First-principles data

With DFT-r2SCAN, we obtain for corundum-type indium sulfide a bulk modulus B0 of 83 GPa. Experimentally, In2S3 (I41/amd) has a bulk modulus of 63 GPa (powder, high-pressure X-ray diffraction).
Calculations on CaBi2O6 (P-31m, no. 162) with Boltzmann equation in r2SCAN yield a fractional contribution of intermode tunnelling to κph at room temperature from the phonon Boltzmann equation in r2SCAN of 3.04 %, a κL,max/κL,min at room temperature (r2SCAN, BTE) of 2.21, a lattice thermal conductivity along the least conductive direction at room temperature (BTE, r2SCAN) of 3.73 W/m·K, a r2SCAN Boltzmann-equation mean phonon linewidth relative to frequency at room temperature of 1.51 % and an orientationally averaged κ_lat at room temperature from r2SCAN of 6.72 W/m·K.
Calculations on pyrochlore Lu2V2O7 with DFT-HSE06 yield a calculated minimum vertical gap between the valence and conduction bands of 2.47 eV.
Calculations on Cd4ZnTe5 (R3m, no. 160) with evGW0 yield a calculated bandgap of 1.79 eV. Experimentally, Cd0.8Zn0.2Te (alloy, F-43m) has an optical gap of 1.57 eV (300 K, transmission cut-on energy, optical transmission).
Calculations on CdSbAs (R3m, no. 160) with r2SCAN, intrinsic part, bands filled at 300 K yield an intrinsic spin Hall conductivity calculated with r²SCAN of 313 ħ/e S/cm and a r2SCAN spin Hall conductivity with spin polarization parallel to the spin current of 292 ħ/e S/cm.
With G₀W₀@r2SCAN (with r2SCAN's spin-orbit coupling added), we obtain for Y3GaS6 (Cmc21) a calculated G0W0+SOC direct band gap of 3.56 eV and a calculated difference between the direct and fundamental band gaps (G0W0+SOC) of 0.02 eV.
Calculations on La2O2Te (lanthanum oxytelluride) (I4/mmm, no. 139) with BSE on r2SCAN yield an oxygen K-edge XANES linear dichroic signal of 1.12 Mb and a Bethe-Salpeter exciton binding energy Eb of the first O 1s absorption peak of -0.6 eV.
With PBEsol, with independent particles, we obtain for In3Se2S2 (C2/m, no. 12) (gap: HSE06) a film thickness required to reach an optical density of 3 at 193 nm of 54 nm, a 193 nm refractive index (RI) of the film of 1.46 and an optical constant k of the film at 193 nm of 2.01.
With HSEsol, we obtain for Tl4SiS4 (Cc, no. 9) a calculated minimum vertical gap between the valence and conduction bands of 2.74 eV, a mass density of 6.59 g/cc and an energy relative to competing phases of -24 meV/atom. Experiment gives Tl4SiS4 (monoclinic) a density of 6.59 g/cm³ (calculated from lattice parameters, X-ray).
With linear response in r2SCAN, we obtain for Pt7CdSi2 (I4/mmm, no. 139) a r2SCAN electron-phonon coupling strength of 0.28.
With derived from Berry phases under strain for piezoelectricity (r2SCAN+rVV10, with HSE06's ε∞), we obtain for Mg3MnSe4 (P-43m, no. 215) a figure of merit for sensing in a substrate-clamped film of 3.8 GV/m.
Calculations on UGeTe4 (Cmc2_1, no. 36) with DFT-r2SCAN yield a mean atomic volume of 34.0 Å^3/atom.